{"formula": "La3FeO6", "sg": "Cmc21", "case": "spins alternating (001) planes", "xc": "optB88-vdW", "largest local spin magnetic moment μ_spin [μ_B]": 3.820}
{"formula": "CaIrO3-type MgGeO3", "case": "+0.5% biaxial strain in the (001) plane", "xc": "MN15", "calculated lowest direct band-gap energy E_dir [eV]": 7.027, "experiment": "unstrained MgGeO3 (Pbca): optical gap 5.68 eV (polycrystal, 295 K, diffuse reflectance)"}
{"formula": "ordered Mg2Si0.5Ge0.5O4", "sg": "F-43m", "case": "+1.5% biaxial strain in the (001) plane, other dimensions held", "xc": "HSE12s", "calculated lowest direct band-gap energy E_dir [eV]": 6.134}
{"formula": "MgCd4Te5", "sg": "R3m", "xc": "TASK", "me* [mₑ]": 0.15}
{"formula": "PdNiCu3", "sg": "C2/c", "case": "on the lattice of PdAuCu3", "xc": "PBEsol", "D(E) averaged from about 0.2 eV below to about 0.2 eV above EF [states/eV per atom]": 0.772}
{"formula": "NbPdSi", "sg": "Pnma", "case": "+2% biaxial strain in the (001) plane", "xc": "HSE06", "D(E) averaged from about 0.4 eV below to about 0.4 eV above EF [states/eV per atom]": 0.409, "strain-induced change in total energy [meV per atom]": 11.62, "mean in-plane stress σ∥ (positive = tensile) [GPa]": 6.323}
{"formula": "Fe7Co2Al3", "sg": "C2/m", "xc": "EAM (force field)", "shear modulus (VRH average) [GPa]": 71.84, "E_Hill [GPa]": 184.7, "configurational energy relative to the ordered Immm structure containing 67% unlike pairs [meV per atom]": -21.85, "isotropic Poisson ratio (VRH)": 0.285, "vL (polycrystal) [km s⁻¹]": 6.025, "transverse wave speed cT in a polycrystalline solid [km s⁻¹]": 3.301}
{"formula": "CsLi2Cl3", "sg": "P-4m2", "xc": "r2SCAN+SOC", "remark": "doubtful", "reciprocal of the direction-averaged inverse hole effective mass [mₑ]": 2.076}
{"formula": "SnGe4Se3Te2", "sg": "I4mm", "case": "+2% biaxial strain in the (110) plane", "xc": "PBEsol", "calculated lowest direct band-gap energy E_dir [eV]": 0.356}
{"formula": "K2CdSi", "sg": "Cmcm", "xc": "r²SCAN", "mass density [g/cm3]": 2.740, "average nearest-neighbor distance [Å]": 3.059, "a-axis length [Å]": 10.48, "lattice parameter b [Å]": 8.095, "cell length c [Å]": 6.247, "mean distance between the silicon site and the 2 closest atoms [Å]": 2.554}
{"formula": "KSbF4", "sg": "C2", "xc": "r²SCAN", "remark": "doubtful: two programs disagree under PBEsol", "me* [mₑ]": 1.52}
{"formula": "RbCaSbCl6", "sg": "P312", "xc": "PBEsol", "mean atomic volume [Å3/atom]": 33.1}